CaCuIn3 in Pmma | r2SCAN+rVV10 | volume: 22.3 Å³ per atom
Lu2MnS4 thiospinel | r²SCAN | volume: 23.1 Å³ per atom [experimental value: volume = 23.26 Å³/atom (diffraction)]
CoSe3Y4 in Pm-3m | r²SCAN | volume: 23.8 Å³ per atom
HfCr2 in Fd-3m, no spin | r²SCAN | volume: 14.6 Å³ per atom
Bi8Ca8GaSe32Y7 in Cm | r²SCAN | volume: 28.9 Å³ per atom
Ni2PuSi2 in I4/mmm | r2SCAN+rVV10 | volume: 14.8 Å³ per atom
wurtzite AsGa in P6_3mc | r²SCAN | volume: 22.8 Å³ per atom [experimental value: AsGa (F-43m): volume = 22.59 Å³/atom (diffraction)]
Sb4Se4Sn in P-3m1 | r2SCAN+rVV10 | volume: 28.2 Å³ per atom
C2GaTa3 in P6_3/mmc, without spin polarization | r²SCAN | volume: 13.1 Å³ per atom
kesterite Ag2CdSe4Sn | r2SCAN+rVV10 | volume: 27.6 Å³ per atom
L12 ScAl3 in Pm-3m | r²SCAN | volume: 17.1 Å³ per atom
K3NbO8 in I-42m | r2SCAN+rVV10 | volume: 14.6 Å³ per atom
O32P8Sb7Y in Cm | rev-vdW-DF2 | volume: 13.5 Å³ per atom
Ga2NdNi3 in P-62m | r²SCAN | volume: 15.4 Å³ per atom
CuFSeSr in P4/nmm | r²SCAN | volume: 18.1 Å³ per atom [experimental value: volume = 18.25 Å³/atom (diffraction)]
GdPt5Sb in R-3 | r²SCAN | volume: 18.3 Å³ per atom
Gd7Mo12O48Sc in Cm | r²SCAN | volume: 17.0 Å³ per atom
Ga2GeSe in I-42d | r2SCANh | volume: 23.6 Å³ per atom
Ir3U in Pm-3m | r²SCAN | volume: 16.4 Å³ per atom [experimental value: volume = 16.28 Å³/atom (diffraction)]
Fe8Ga in I4/mmm | r²SCAN | volume: 12.0 Å³ per atom
Cu3IrLa2 in Fmmm | r²SCAN | volume: 20.9 Å³ per atom
Sc3Sn in P6_3/mmc | r²SCAN | volume: 22.8 Å³ per atom
InPm2Te in Fm-3m | r²SCAN | volume: 29.1 Å³ per atom
BaCo2Ge2 in I4/mmm | r²SCAN | volume: 20.2 Å³ per atom
Y7Zr8TiN16 in P-1 | r²SCAN | volume: 12.9 Å³ per atom
Cu2LiP2Sm in P-3m1 | r²SCAN | volume: 15.3 Å³ per atom
Al2CaO4 in P2_1 | r²SCAN | volume: 12.7 Å³ per atom [experimental value: Al2CaO4 (P21/c): volume = 12.76 Å³/atom (diffraction)]
BaBiLuO6Sr in P2_1 | r²SCAN | volume: 15.0 Å³ per atom
AgCs2S4V in Fddd | r²SCAN | volume: 31.6 Å³ per atom [experimental value: volume = 30.87 Å³/atom (diffraction)]
Li2N2Zr in P-3m1 | r2SCAN+rVV10 | volume: 10.0 Å³ per atom
I8K2Pb3 in C2/m | r2SCAN+rVV10 | volume: 46.4 Å³ per atom
Mo2Ni in I4/mmm | r²SCAN | volume: 13.9 Å³ per atom